First-principles data

As4Se3Te3 [Cm] (-2% biaxial strain in the (100) plane) was studied in rVV10, where its average volume per atom equals 26.6 Å³ per atom. Within MS0, Zn3HgS3Se [Amm2] is found to have an average volume per atom of 21.9 Å³ per atom. Within MACE-MPA-0 (machine-learned potential), SrMg2Cu2 [I4/mmm] is found to have an average volume per atom of 22.5 Å³ per atom. Hf2Ti2O [P-3m1] was studied in HSE06 hybrid DFT, where its average volume per atom equals 16.4 Å³ per atom. Within PET-MAD-S 1.6 (machine-learned potential), V2Ag [Fmmm] is found to have an average volume per atom of 14.7 Å³ per atom. Pt5Au [P4/mmm] was studied in TM, where its average volume per atom equals 15.4 Å³ per atom. Within MACE-MPA-0 (machine-learned potential), CrB-type NiB is found to have an average volume per atom of 7.9 Å³ per atom. Measurements on it find a volume of 8.02 Å³/atom (diffraction). Rb2NaAgTiSe4 [C222] was studied in AM05, where its average volume per atom equals 32.0 Å³ per atom. Within DFT-LDA, LaInTe2 [R3m] (+2% strain applied along the [11-20] axis) is found to have an average volume per atom of 34.9 Å³ per atom. Within DFT-LDA, B19 WIr (-0.8% equibiaxial strain in (001)) is found to have an average volume per atom of 14.4 Å³ per atom. In the lab, unstrained WIr (Pmma) shows a volume of 14.78 Å³/atom (diffraction). As2S2Se [Pnnm] was studied in PET-OMat-S (machine-learned potential), where its average volume per atom equals 24.5 Å³ per atom. Sc2C [P-3m1] was studied in r2SCAN meta-GGA, where its average volume per atom equals 18.0 Å³ per atom. Within MS0, TaNbV3 [Cm] is found to have an average volume per atom of 15.1 Å³ per atom. Within N12-SX, HfRh3B [Pm-3m] is found to have an average volume per atom of 13.7 Å³ per atom. Within TPSSh, CuAu-ordered CuInS2 [P-4m2] (+2% biaxial strain in the (100) plane) is found to have an average volume per atom of 22.1 Å³ per atom. Experimentally, unstrained CuInS2 (I-42d) has a volume of 21.20 Å³/atom (diffraction). Within r2SCAN+D3(BJ), CaMgZnWO6 [R3] is found to have an average volume per atom of 11.4 Å³ per atom.